When GeO2 (P3221) is measured, the band gap is 6.6 eV (hexagonal, quartz type). HSEsol gives α-quartz GeO2 a calculated electronic band gap of 5.24 eV.

Experimentally, NiMnO3 (R-3) has a saturation moment per atom of 0.088 μB (298 K, room temperature, not ground state). PW91 predicts that ilmenite-type NiMnO3 (remark: not the ground state) has a magnetic moment per atom of 1.00 μ_B/atom.

PBEsol gives PdPtGeSi (space group Pm) (under biaxial strain of +2% in the (010) plane) a volume of 15.5 Å³/atom.

HSE06 gives ordered Si0.5Sn0.5 (space group P3m1) (under biaxial strain of -1% in the (0001) plane) a calculated minimum vertical band gap of 0.961 eV.

As measured, BiOI (P4/nmm) has a volume of 24.34 Å³/atom (295 K, diffraction). PBE+D3(BJ) gives tetragonal BiOI (space group P4/nmm) a volume of 24.3 Å³/atom.

PET-OMat-S (machine-learned potential) gives ordered RuGe0.5Si0.5 (space group P21) (under biaxial strain of +1% in the (001) plane) a minimum optical phonon frequency ω_min at the Γ point (imaginary modes negative) of 119.6 cm^-1.

MACE-MPA-0 (machine-learned potential) gives SnHfSe4 (space group Cmmm) an E_f of -0.67 eV/atom.

LDA+SOC gives W2V (space group Fmmm) (ε_biax = +1.6% in the (001) plane, all other strains zero) a calculated electronic band gap of 0.00 eV.

PBE+D3(BJ) gives TiHf2Se6 (space group R-3) (remark: doubtful) an electronic DOS in a window of about ±0.2 eV centered on the Fermi energy of 0.136 states/eV per atom.

AM05 gives ordered CdTe0.5S0.5 (space group P-4m2) a volume of 29.2 Å³/atom.

PBE predicts that WTa3C4 (space group R-3m) (at 10 GPa) has an electronic DOS in a window of about ±0.2 eV centered on the Fermi energy of 0.327 states/eV per atom.

WC gives ordered Ga0.25Al0.75N (space group Pmc21) (Pmc21 ordered phase, 42% dissimilar pairs) (remark: doubtful: it includes the strain energy of another functional's geometry) an E_f of -1.23 eV/atom.

LDA predicts that SnSi2GeO8 (space group P-1) has an electron band mass of 0.33 m_e.

PBEsol gives MnFe2Pt2Ni7 (space group Pmm2) a magnetic moment per atom of 1.22 μ_B/atom.

HSE06@PBE gives Li2SbNbO6 (space group R-3) (uniaxial strain ε = -2% along [11-20]) a calculated minimum vertical band gap of 5.243 eV.

PBEsol gives Mg4SSeTe2 (space group Amm2) a volume of 28.5 Å³/atom.